First-principles data

| compound | symmetry | case | functional | remark | highest optical phonon frequency at Γ [1/cm] | measured |
|---|---|---|---|---|---|---|
| sulphur (S) | P3₂21, No. 154 | +1.2% [11̄00]/[112̄0] shear strain | r2SCAN+D3(BJ) | without LO-TO splitting | 507 | unstrained S (orthorhombic S8, Fddd): highest zone-centre phonon = 470 cm⁻¹ (powder, Raman) |
| LiScSe₂ | R3m, No. 160 | - | DFT (PBEsol) | without LO-TO splitting | 417 | - |